First-principles data

CaAl2Si2O7(OH)2·H2O in Cmcm | SCAN | unit-cell edge length a: 5.805 angstrom | lattice parameter b: 8.803 angstrom | c-axis length: 13.102 angstrom [experiment: a = 5.854, b = 8.797, c = 13.139 Å (diffraction, on the paper's own axes)]
A15 V3Si in Pm-3n | r²SCANh | B_0: 213 GPa [experiment: bulk modulus 171 GPa (300 K)]